Cu3Au-type Pd3Sn | B3LYP | lattice constant a 4.077 Å [measured: a = 3.978 Å (ordered Cu3Au type)]
B1 magnesium sulphide | PBEsol | lattice constant a 5.183 Å [measured: a = 5.19 Å (NaCl, 298 K)]
beta-disodium disulfide (P63/mmc) | BEEF-vdW | lattice constant a 4.499 Å | lattice constant c 10.366 Å [measured: a = 4.494, c = 10.228 Å (X-ray rotation and powder photographs)]
tetragonal CsAuI3 perovskite (I4/mmm) | r2SCANh | lattice constant a 8.373 Å | lattice constant c 12.273 Å [measured: a = 8.284, c = 12.092 Å (tetragonal distorted perovskite, powder X-ray diffraction)]